| Compound | Space group | System | Theory | Remark | Result | measured |
|---|---|---|---|---|---|---|
| Zn$_{2}$CdMgS$_{4}$ | P$\bar{4}$2m, tetragonal | - | r2SCAN | - | volume 22 Å³/atom | - |
| RuLa$_{2}$C | Immm, orthorhombic | - | mBEEF | doubtful: it includes the strain energy of another functional's geometry | formation energy -0.3 eV/atom | - |
| VCdInBr$_{6}$ | P312, trigonal | - | r2SCAN | - | formation energy -1.1 eV/atom | - |
| VRuTa$_{3}$N$_{5}$ | P3m1, trigonal | - | PBEsol | - | volume 10 Å³/atom | - |
| Si$_{5}$C$_{3}$ | I$\bar{4}$2m, tetragonal | +3% strain along [001], no Poisson relaxation | MS-PBEl | - | energy relative to the unstrained cell 10.01 meV/atom; uniaxial stress, positive in tension 8.539 GPa | - |
| Ge4S2SeTe | Cm | - | LDA | doubtful: the gap is so narrow that the bands may be inverted | hole mass (harmonic mean over directions) 0.469 m_e | - |
| Al$_{4}$GeO$_{8}$ | C2/m, monoclinic | - | rigid-ion Morse (force field) | - | lowest optical phonon at the zone centre (negative if imaginary) 175.7 cm⁻¹ | - |
| lutetium tantalate | C2/m, monoclinic | - | PBEsol | - | formation energy -3.2 eV/atom | - |
| magnesium telluride | R3m, rhombohedral | (0001) in-plane biaxial strain of +1% | PBEsol+D3(BJ) | - | volume 32 Å³/atom | unstrained MgTe (P63mc): volume 32.42 Å³/atom (diffraction) |
| Ba$_{4}$SeSH$_{4}$ | Cmmm, orthorhombic | - | vdW-DF3-opt2 | - | longitudinal speed of sound in a polycrystal 3.654 km/s; transverse speed of sound in a polycrystal 1.978 km/s; elastic Debye temperature 230.6 K | - |
| Ti2CN | Pmmn | - | PET-MAD-S 1.6 (machine-learned potential) | - | formation energy -1.6 eV/atom | - |
| AlGa$_{2}$In$_{2}$P$_{5}$ | Imm2, orthorhombic | - | r2SCAN | doubtful | mean electron effective mass 0.39 m_e | - |